DFT results

CsPbCl3 in Pnma was studied in DFT-PBEsol, where its crystallographic density D_x equals 4.568 g/cm³, its mean NN distance equals 2.945 Å, its cell length a equals 9.196 Å, its lattice parameter b equals 4.407 Å, its cell length c equals 16.02 Å and its average Cl-site bond length (first coordination sphere) equals 2.901 Å. In the lab, it shows a density of 4.24 g/cm³ (orthorhombic, 298 K) and a = 7.914 Å (powder XRD, on the paper's own axes). Within DFT-PBE, ordered Ge0.5Si0.5C in P-4m2 is found to have a crystallographic density D_x of 4.574 g/cm³, a mean NN distance of 1.927 Å, a cell length a of 3.177 Å, a cell length c of 4.486 Å and a mean Ge-site bond distance (CN = 4) of 1.982 Å. ordered Ga0.5Al0.5P in P3m1 was studied in DFT-PBE, where its crystallographic density D_x equals 3.157 g/cm³, its mean NN distance equals 2.381 Å, its cell length a equals 3.884 Å, its cell length c equals 6.388 Å and its mean P-site bond distance (CN = 4) equals 2.384 Å. Within DFT (r2SCAN), CdZn2SnSe2Te2 in Cmm2 is found to have a crystallographic density D_x of 5.407 g/cm³, a mean NN distance of 2.624 Å, a cell length a of 8.448 Å, a lattice parameter b of 9.720 Å, a cell length c of 5.797 Å and a mean Sn-site bond distance (CN = 4) of 2.941 Å. CdZn4S5 in I-4m2 was studied in DFT-PBE, where its crystallographic density D_x equals 4.171 g/cm³, its mean NN distance equals 2.383 Å, its cell length a equals 3.906 Å, its cell length c equals 27.89 Å and its mean S-site bond distance (CN = 4) equals 2.401 Å. Within DFT-PBEsol, W in Fm-3m is found to have a crystallographic density D_x of 19.11 g/cm³, a mean NN distance of 2.827 Å, a cell length a of 3.998 Å and a mean W-site bond distance (CN = 12) of 2.827 Å. As measured, W (bcc, Im-3m) has a density of 19.3 g/cm³ (wire). As measured, W (γ (fcc, A1), Fm-3m) has a = 4.13 Å (film, 298 K). TiSnNbTe6 in Cm was studied in PBE+D3(BJ), where its crystallographic density D_x equals 6.917 g/cm³, its mean NN distance equals 2.791 Å, its cell length a equals 20.88 Å, its lattice parameter b equals 3.748 Å, its cell length c equals 6.296 Å and its β (conventional cell) equals 92.73 degrees. Within DFT (r2SCAN), Hg4Se3Te in P3m1 is found to have a crystallographic density D_x of 7.802 g/cm³, a mean NN distance of 2.698 Å, a cell length a of 4.441 Å, a cell length c of 14.54 Å and a mean Hg-site bond distance (CN = 4) of 2.723 Å. Within DFT-PBEsol, SnBiSbSe4 in I-4m2 is found to have a crystallographic density D_x of 6.500 g/cm³, a mean NN distance of 2.876 Å, a cell length a of 5.809 Å, a cell length c of 11.59 Å and an average Se-site bond length (first coordination sphere) of 2.897 Å. LAO (LaAlO3) in P2_1/m was studied in DFT-PBEsol, where its crystallographic density D_x equals 5.121 g/cm³, its mean NN distance equals 1.910 Å, its cell length a equals 5.620 Å, its lattice parameter b equals 3.894 Å, its cell length c equals 6.743 Å and its β (conventional cell) equals 110.0 degrees. Measurements on LaAlO3 (rhombohedral perovskite, R-3c) find a density of 6.51 g/cm³. Within DFT-PBEsol, Au in Fm-3m (-0.8% uniaxial strain along [001]) is found to have a crystallographic density D_x of 19.24 g/cm³, a mean NN distance of 2.880 Å, a min. Au–1NN distance of 2.880 Å, a longest center-to-vertex distance in the Au coordination polyhedron of 2.897 Å and a mean transverse strain ε_trans of 0.386 %. As measured, unstrained Au (ccp, Fm-3m) has a density of 19.32 g/cm³ (293 K). B8P3As2Sb3 in P3m1 was studied in DFT-PBE, where its crystallographic density D_x equals 4.890 g/cm³, its mean NN distance equals 2.068 Å, its cell length a equals 3.450 Å, its cell length c equals 22.89 Å and its mean B-site bond distance (CN = 4) equals 2.126 Å.